## F6 Mg1 Zn2 (P-31m, no. 162), (10-10)-oriented surface, 4.4 Å thick layer
DFT (PBEsol) results
calculated lowest direct band-gap energy E_dir: 4.636 eV

## S1 Se1 Zr1 (Pmn21, no. 31), atomically thin sheet, 2-layer slab
HSE06+D3 results
calculated lowest direct band-gap energy E_dir: 1.550 eV

## NaRhS2 (P-3m1), (11-20) surface, 5.4 Å film
HSE06 hybrid DFT results
calculated lowest direct band-gap energy E_dir: 0.327 eV

## Cd3 Cl2 O2 (P21/c, no. 14), (001)-oriented surface, 11.9 Å thick layer
r2SCAN meta-GGA results
calculated lowest direct band-gap energy E_dir: 1.992 eV

## Ag2GeS2Se (Cmc21)
HSE12s results
calculated lowest direct band-gap energy E_dir: 1.649 eV

## Cl6 Hf1 Rb2, (10-11)-oriented slab, around 12 Å thick, {111} surface in the parent cubic setting
DFT (PBEsol) results
calculated lowest direct band-gap energy E_dir: 4.159 eV

## In2Ga3As2Sb3 (Imm2), (100) surface, 8.6 Å film
r2SCAN meta-GGA results
calculated lowest direct band-gap energy E_dir: 0.663 eV

## Ag1 S2 Sb1 (Pnma, no. 62), (100)-oriented surface, 6.2 Å thick layer
HISS results
calculated lowest direct band-gap energy E_dir: 1.249 eV
observed: bulk Ag1 S2 Sb1 (miargyrite, monoclinic, Cc): band gap 1.72 eV (powder, diffuse reflectance spectroscopy)

## Br3 In1 (C2/m, no. 12), atomically thin sheet, 2-layer slab
HSE06+D3 results
calculated lowest direct band-gap energy E_dir: 4.117 eV

## Mo1 S6 Sn1 W1 (Cm, no. 8), atomically thin sheet, 2-layer slab
HSE06+D3 results
calculated lowest direct band-gap energy E_dir: 1.082 eV

## O4 Sr1 U1 (R-3m, no. 166)
HSE06 hybrid DFT results
calculated lowest direct band-gap energy E_dir: 3.996 eV

## antifluorite Mg2Si, (111)-oriented surface, 14.6 Å thick layer
r2SCAN+rVV10 results
calculated lowest direct band-gap energy E_dir: 1.508 eV
observed: bulk Mg2Si (Fm-3m): smallest direct gap 2.17 eV

## Bi1 In1 Mg1 (F-43m, no. 216), (110)-oriented surface, 5.0 Å thick layer
HSEsol results
calculated lowest direct band-gap energy E_dir: 0.535 eV

## Hg2 S1 Se1 (I-42d, no. 122), (110)-oriented surface, 12.7 Å thick layer
HSE06 hybrid DFT results
calculated lowest direct band-gap energy E_dir: 1.063 eV

## Sb4S2SeTe3 (Cm), sheet, 2 layers
HSE06+D3(BJ) results
calculated lowest direct band-gap energy E_dir: 0.494 eV

## Ruddlesden-Popper Sr2TiO4, (100)-oriented surface, 7.7 Å thick layer
MS-B86bl results
calculated lowest direct band-gap energy E_dir: 2.660 eV

## Bi1 Sb1 Te3 (P21/m, no. 11), atomically thin sheet, 2-layer slab
rev-vdW-DF2 results
calculated lowest direct band-gap energy E_dir: 0.530 eV

## S4 Sn1 Te1 (P2/m, no. 10), atomically thin sheet, 1L
HSE12s results
calculated lowest direct band-gap energy E_dir: 1.608 eV

## Sn2Ge3SeTe4 (Imm2), (010) surface, 12.0 Å film
HSE06 hybrid DFT results
calculated lowest direct band-gap energy E_dir: 0.385 eV

## Br2 Cl4 Cs2 Hf1 (C2/m, no. 12), (100)-oriented surface, 12.7 Å thick layer
HSE06 hybrid DFT results
calculated lowest direct band-gap energy E_dir: 5.113 eV

## Se6 Ti2 Zr1 (C2/m, no. 12), atomically thin sheet, 1L
HISS+SOC results
calculated lowest direct band-gap energy E_dir: 0.785 eV

## Cl6 Na2 Zr1 (R-3, no. 148), atomically thin sheet, 1L
GW (G0W0 from r2SCAN) results
calculated lowest direct band-gap energy E_dir: 7.701 eV

## MgCd4O5 (I4/mmm), (110) surface, 6.9 Å film
HISS results
calculated lowest direct band-gap energy E_dir: 2.775 eV

## Na2HfI6 (R-3)
evGW0@r2SCAN results
calculated lowest direct band-gap energy E_dir: 4.404 eV

## KLiO (Cmce)
GW (G0W0 from PBE) results
calculated lowest direct band-gap energy E_dir: 4.142 eV

## Cl3 Li2 Tl1 (Immm, no. 71)
HISS results
calculated lowest direct band-gap energy E_dir: 5.300 eV

## Al4 Ga1 N5 (Immm, no. 71)
HSE06 hybrid DFT results
calculated lowest direct band-gap energy E_dir: 4.914 eV

## Ga2 In3 Sb5 (I-4m2, no. 119), (100)-oriented surface, 4.5 Å thick layer
DFT-LDA results
calculated lowest direct band-gap energy E_dir: 0.700 eV

## Ag2 B1 Ga1 O4 (I-4, no. 82), (100)-oriented surface, 9.7 Å thick layer
r2SCAN meta-GGA results
calculated lowest direct band-gap energy E_dir: 1.480 eV

## Al2 Ba1 Te4 (P4/nbm, no. 125), (100)-oriented surface, 8.4 Å thick layer
HSE06 hybrid DFT results
calculated lowest direct band-gap energy E_dir: 2.941 eV

## S1 Se1 Te1 Zn3 (Imm2, no. 44), (100)-oriented surface, 4.0 Å thick layer
DFT (PBEsol) results
calculated lowest direct band-gap energy E_dir: 1.919 eV

## Au2 F8 Sn1 (P-1, no. 2), atomically thin sheet, 1L
HISS results
calculated lowest direct band-gap energy E_dir: 4.138 eV